Simulation summary

At the DFT-HSE06 level, Cu2ZnSnS4 in Pm shows a calculated minimum vertical gap between the valence and conduction bands of 0.42 eV.

According to DFT-r2SCAN, KAlSi2S6 in P1, triclinic has a V/N of 23.2 Å3/atom.

At the DFT-r2SCAN level, CsLi3Cl4 in Cmcm shows a density ρ of 2.66 g/cm^3, a decomposition energy ΔEd (compound minus competing phases) of 18 meV per atom and a cohesive energy (E_coh) of 3.43 eV atom⁻¹.

According to r2SCAN+rVV10, tantalum oxynitride (TaON) in I41md, tetragonal has a calculated bandgap energy of 1.92 eV. As measured, TaON (P21/c) has a band gap of 2.37 eV (powder, optical).